Calculated properties

formula & space group & system & expt. & theory & remark & result \\
\hline
Np2Te5 & P42/nmc & +1% uniaxial strain along [110] & - & PBEsol & - & average DOS within approximately ±0.4 eV of the Fermi level 1.974 states/eV per atom; spin polarisation in the vicinity of the Fermi level 87.36 %; ΔE vs. the undeformed cell 0.395 meV atom⁻¹; stress along the uniaxial loading direction (positive for tension) 0.515 GPa \\
IrRh3Ta12 & #202 & - & - & PBEsol & - & enthalpy of formation -0.36 eV atom⁻¹ \\
SrHg2InBi & C2/m & +1% biaxial strain in the (010) plane & - & r2SCAN & - & longest Sr bond length in the first coordination shell 3.937 angstrom; relative change in the (010) interplanar spacing -1.177 % \\
RbLiMgSe2 & I-4m2 & - & - & PBEsol & without LO-TO splitting & maximum zone-center phonon frequency (no LO-TO splitting) 371 cm^-1 \\
CuGaPd4 & #12 & - & - & PET-OMAD-S (machine-learned potential) & - & modulus of rigidity (Hill average) 54.63 GPa; modulus of elasticity (Hill average) 148.3 GPa; polycrystalline Poisson's ratio ν (Hill average) 0.358; isotropic aggregate V_P 4.698 km/s; transverse elastic wave velocity in the polycrystal 2.210 km/s; Debye characteristic temperature from elastic data 308.5 K \\
Cu4Pd5 & #139 & - & - & PET-MAD-S 1.6 (machine-learned potential) & - & bulk modulus B 156 GPa \\
MgO4Sc2 & #64 & on the lattice of MgLu2O4 & - & PBEsol & - & calculated direct band gap 3.195 eV \\
Ge2SSe3 & Cm & - & - & rVV10 & - & average volume per atom 28.6 Å3/atom \\
InLa2Pt4Si3 & #115 & - & - & r2SCAN & - & calculated E_gap 0.00 eV \\
Y3RhAgPdGa3 & P-6 & - & - & HSE06 & - & calculated E_gap 0.00 eV \\
PdSc & #65 & - & PdSc (Pm-3m): volume = 17.69 Å³/atom (diffraction) & SCAN & - & average volume per atom 17.6 Å3/atom \\
yttrium tantalate & #115 & on the lattice of BiTaO4 & - & mBJ & - & directionally averaged hole effective mass (harmonic mean) 2.056 m0 \\
Ag2CaGe2 & #139 & +4.5% biaxial strain in the (001) plane, other dimensions held & - & r2SCAN & - & average distance from each atom to its closest neighbor 2.750 angstrom; shortest center-to-vertex distance in the Ca coordination polyhedron 3.419 angstrom; longest Ca bond length in the first coordination shell 3.543 angstrom \\
SrMoO4 & I41/amd & - & SrMoO4 (I41/a): volume = 14.71 Å³/atom (diffraction) & PBEsol & - & average volume per atom 16.6 Å3/atom \\
BaBrSe & #71 & - & - & rev-vdW-DF2 & - & calculated E_gap 1.64 eV \\
Nb2Ti3V4 & #164 & +2% biaxial strain in the (0001) plane & - & AM05 & - & average DOS within approximately ±0.2 eV of the Fermi level 1.140 states/eV per atom \\
BaCaBiBr & R-3m & -1.5% uniaxial strain along [1-100] & - & r2SCAN & - & unit cell dimension a 5.253 angstrom; cell length c 39.43 angstrom; ρ 4.879 g/cm3; average distance from each atom to its closest neighbor 3.226 angstrom; shortest center-to-vertex distance in the Bi coordination polyhedron 3.186 angstrom; longest Bi bond length in the first coordination shell 3.749 angstrom \\
Br4Na2Zn & #65 & +2% biaxial strain in the (001) plane & - & GLLB-SC & - & electron effective mass m* 0.52 m0 \\
AlCo3Pt & #44 & - & - & PBEsol & - & average volume per atom 12.0 Å3/atom \\
B1 calcium oxide & - & -3.6% biaxial strain in the (110) plane & - & MACE-MPA-0 (machine-learned potential) & - & ΔE vs. the undeformed cell 28.35 meV atom⁻¹; average of the two in-plane principal stresses (tension taken as positive) -9.437 GPa \\
Co2Cu2MoTi3 & #99 & - & - & EAM (force field) & - & bulk modulus B 126 GPa \\
Ga6K & #221 & - & - & PBEsol & - & average volume per atom 30.6 Å3/atom \\
Mo2Se8TiW & #156 & +3.6% uniaxial strain along [11-20], other dimensions held & - & HSE06+D3(BJ) & - & calculated E_gap 0.00 eV \\
CrMo2N4Ti & #164 & - & - & MACE-MPA-0 (machine-learned potential) & - & modulus of rigidity (Hill average) 171.4 GPa; modulus of elasticity (Hill average) 447.9 GPa; elastic stiffness coefficient c11 604.2 GPa; elastic stiffness coefficient c12 256.5 GPa; elastic stiffness coefficient c13 264.0 GPa; elastic stiffness coefficient c33 703.5 GPa \\